Simulation summary

Task: estimate the GGA-PBE result for TaWC2 [Pmm2].
Answer: average volume per atom 11.1 Å³ per atom

Task: estimate the PBEsol+U result for TiO₂ (titania) [P4₂/nmc, #137].
Answer: average volume per atom 9.7 Å³ per atom
In experiments on TiO2 (P42/mnm), the volume is 10.40 Å³/atom (diffraction).

Task: estimate the BLYP result for wurtzite cadmium selenide.
Answer: average volume per atom 31.4 Å³ per atom
When it is measured, the volume is 28.05 Å³/atom (diffraction).

Task: estimate the SevenNet-0 (machine-learned potential) result for TaNbHfN₃ [Amm2, #38].
Answer: average volume per atom 11.4 Å³ per atom

Q: What does r²SCAN give for ordered PbSe₀.₈Te₀.₂ [C2/m, #12] (P = 0.5 GPa)?
A: The average volume per atom is 30.2 Å³ per atom.

Q: What does MACE-MPA-0 (machine-learned potential) give for Ba₂AlTaO₆ (barium aluminum tantalate) [P4/mmm, #123]?
A: The average volume per atom is 13.4 Å³ per atom.

Task: estimate the r2SCAN+SOC result for Ni3Sn4 [C2/m] (+1% uniaxial strain along [010]).
Answer: average volume per atom 17.8 Å³ per atom
Experimentally, unstrained Ni3Sn4 (C2/m) has a volume of 17.86 Å³/atom (diffraction).

Q: What does GGA-PBEsol give for AgAl [Pm, #6] ((001) in-plane biaxial strain of +3%)?
A: The average volume per atom is 16.7 Å³ per atom.
Experimentally, unstrained AgAl (R-3m) has a volume of 17.18 Å³/atom (diffraction).